Within PET-OMAD-S (machine-learned potential), Hf₅CN₄ in R3̄m, no. 166 (under biaxial strain of -1.2% in the (0001) plane) is found to have an E(ε) − E(0) of 4.913 meV per atom and a mean biaxial stress (tension positive) of -5.702 GPa.
Within DFT (PBEsol), Ir4Ni4Ge3Si5 in Pm is found to have a first-shell ⟨d⟩ at the Ir site of 2.510 Å.
SnSTe in P3m1, no. 156 was studied in PBE+D3(BJ), where its a-axis length equals 3.884 Å, its unit cell dimension c equals 23.93 Å, its calculated density equals 5.915 g cm⁻³, its nearest-neighbor distance averaged over all atoms equals 2.769 Å, its shortest Te–neighbor distance in the first coordination shell equals 2.916 Å and its d_max from Te to its first coordination shell equals 2.943 Å.
anatase-type zirconium(IV) oxide in I4₁/amd, no. 141 (+2% biaxial strain in (001), no Poisson relaxation) was studied in LDA (VWN)+SOC, where its computed bandgap energy equals 3.66 eV. When unstrained ZrO2 (phase not stated) is measured, the band gap is 5.6 eV.
marcasite-type RuAs2 in Pnnm (+1.5% uniaxial strain along [010]) was studied in DFT (PBEsol), where its a-axis length equals 5.404 Å, its unit-cell parameter b equals 6.263 Å, its unit cell dimension c equals 2.966 Å, its calculated density equals 8.302 g cm⁻³, its nearest-neighbor distance averaged over all atoms equals 2.457 Å and its shortest Ru–neighbor distance in the first coordination shell equals 2.457 Å. Experiment gives RuAs2 (Pnnm) a = 5.428, b = 6.183, c = 2.969 Å (diffraction, on the paper's own axes). Experiment gives unstrained RuAs2 (marcasite, Pnnm) a density of 8.25 g/cm³ (from X-ray cell).
Within r2SCAN+rVV10, α-germanium(II) selenide (under uniaxial strain of +0.75% in the [001] direction) is found to have a d_max from Se to its first coordination shell of 2.560 Å and a ⟨ε_⊥⟩ of -0.204 %.
Within r2SCAN meta-GGA, ordered Nb₀.₅Ta₀.₅Co₂ in F4̄3m, no. 216 is found to have a DOS within ~0.2 eV of E_F of 1.455 states/eV per atom.
Within DFT (PBEsol), cubic perovskite strontium cobaltate (under biaxial strain of -2% in the (001) plane) is found to have a V/N of 10.6 Å³/atom. Experiment gives unstrained SrCoO3 (Pm-3m) a volume of 11.23 Å³/atom (diffraction).
NbCoNiSi₂ in I4̄m2, no. 119 (lattice fixed to that of HfCoNiSi₂) was studied in DFT (PBEsol), where its DOS within ~0.2 eV of E_F equals 0.656 states/eV per atom, its spin polarization P close to the Fermi level equals -1.34 % and its largest atomic spin magnetic moment equals 0.503 μB.
Within DFT (PBEsol), SnWO5 in Pm (+0.75% biaxial strain in the (001) plane) is found to have a d_max from Sn to its first coordination shell of 2.156 Å and a relative change in the (001) interplanar spacing of -0.116 %.
ordered In₀.₅Ga₀.₅As₀.₅Sb₀.₅ in Pmm2, no. 25 (under biaxial strain of -1.5% in the (001) plane) was studied in DFT (PBEsol), where its V/N equals 28.0 Å³/atom.
Within DFT (PBE), Ni₅Se₈ in C2/m, no. 12 is found to have a V/N of 17.8 Å³/atom.